{"formula": "Zn5In2S8", "sg": "I-4m2", "experiment": "Zn5In2S8 (P3m1): band gap = 2.88 eV (powder, diffuse reflectance)", "xc": "HSE06 hybrid DFT", "calculated direct gap E_g,dir [eV]": 2.654}
{"formula": "La3NbO7", "sg": "Cmcm", "case": "+1.6% uniaxial strain along [010]", "xc": "r2SCAN meta-GGA", "calculated direct gap E_g,dir [eV]": 3.512}
{"formula": "wurtzite-stannite copper cadmium germanium sulfide", "case": "-0.8% uniaxial deformation along [001]", "experiment": "unstrained Cu2CdGeS4 (orthorhombic wurtzite-like, Pmn21): band gap = 2.05 eV (quoted from earlier experiment)", "xc": "sX-LDA", "calculated direct gap E_g,dir [eV]": 1.831}
{"formula": "Hf₃O₈Zr", "sg": "Amm2, orthorhombic", "case": "+2% (001) biaxial strain", "xc": "GW (G0W0@HSE06)", "calculated direct gap E_g,dir [eV]": 6.260}
{"formula": "C6H8Cl2N2Ni", "sg": "P2/c", "xc": "HSE12s+SOC", "calculated direct gap E_g,dir [eV]": 4.317}
{"formula": "Al₃GaMg₂O₈", "sg": "R3m, rhombohedral", "case": "+2.4% (101̄0) biaxial strain", "xc": "mBJ", "calculated direct gap E_g,dir [eV]": 5.315}
{"formula": "Mg3LuAl2N3O3", "sg": "C2/m", "xc": "HISS", "calculated direct gap E_g,dir [eV]": 4.955, "hole effective mass m_h* harmonically averaged over directions [m_e]": 0.453}
{"formula": "Al₂Ga₂MgO₈Zn", "sg": "Imm2, orthorhombic", "case": "-1.5% biaxial (001) strain at constant perpendicular cell length", "xc": "evGW0@r2SCAN", "calculated direct gap E_g,dir [eV]": 6.735, "median optical transition energy E_med [eV]": 14.93}